[PBEsol] Ga2AlN3 [Imm2, No. 44]: total (electronic + ionic) dielectric constant = 9.7
[PBE] tetragonal PbTiO3: total (electronic + ionic) dielectric constant = 32.9; vs experiment: static permittivity = 200 (perovskite, approximate value)
[PBEsol] rock-salt CsCl, -2% uniaxial strain parallel to [110]: total (electronic + ionic) dielectric constant = 6.0; vs experiment: unstrained CsCl (Pm-3m): static permittivity = 7.2
[PBEsol] MgSiAs2 [I-42d, No. 122], lattice parameters set to MgSiP2 values (remark: doubtful): total (electronic + ionic) dielectric constant = 11.7
[LDA] YSc2In2N5 [Imm2, No. 44], -2% isotropic strain within the (001) plane (remark: doubtful): total (electronic + ionic) dielectric constant = 45.1
[PBEsol] InGaAlP3 [P3m1], +1% biaxial strain in the (0001) plane (remark: doubtful): total (electronic + ionic) dielectric constant = 12.8
[PBEsol] SrCaF4 [R-3m, No. 166]: total (electronic + ionic) dielectric constant = 8.2
[PBEsol] NaCO2 [P21/c, No. 14], +1% uniaxial strain parallel to [010]: total (electronic + ionic) dielectric constant = 5.8